O'3-NaNiO2(1 0 0) surface [C2/m], film thickness 5.0 Å / HSE03 / net magnetic moment μ 0.25 Bohr magnetons per atom
Na2CdPb [F-43m] / r²SCAN / unit cell dimension a 7.366 Å [measured: a = 7.39 Å (diffraction)]
GeO [P4/nmm], atomically thin sheet, 1 monolayer / r2SCAN+rVV10 / mean nearest-neighbour (NN) spacing 2.059 Å / thickness excluding van der Waals radii 2.117 Å / unit cell dimension a 3.533 Å
B4PN3 [P-43m] / GGA-PBEsol / ε∞ (isotropic average) 6.175
SnPt2Se6 [P-3m1], neutral O interstitial, 36-atom cell, from the pure elements / MACE-MPA-0 (machine-learned potential) (remark: doubtful: it includes the strain energy of another functional's geometry) / E_form -0.18 eV
InGaSSe [R3m], atomically thin sheet, number of layers: 2 / PBE+D3(BJ) (remark: doubtful) / electron affinity 4.70 eV
In2GaP2As(0 1 0) surface [Imm2], film thickness 6.1 Å / r²SCAN / electron affinity 4.40 eV
In6Te3Se2S [P3m1] / PBE+D3(BJ) / Hill-averaged shear modulus GH 14.18 GPa / isotropic Young's modulus in the Voigt–Reuss–Hill (VRH) scheme 36.01 GPa / elastic constant C11 58.13 GPa / elastic constant C12 18.50 GPa / elastic constant C13 13.97 GPa